When Rh₃Te₈ (R3̄) (-0.75% [11̄00] uniaxial strain) is calculated with GGA-PBEsol, the mean atomic volume is 24 A^3/atom. We ran r²SCAN on Al₃B₅As₈ (Cm) and found that its mean atomic volume is 17 A^3/atom. We ran DFT-LDA on arsenic pentafluoride (I4/m) (-1.6% (001) biaxial strain) and found that its mean atomic volume is 11 A^3/atom. In the lab, unstrained AsF5 (P63/mmc) shows a volume of 15.42 Å³/atom (diffraction). We ran PET-MAD-S 1.6+D3(BJ) (machine-learned potential) on Mo4S5Te3 (Pm) (+3% uniaxial strain along [010]) and found that its mean atomic volume is 21 A^3/atom.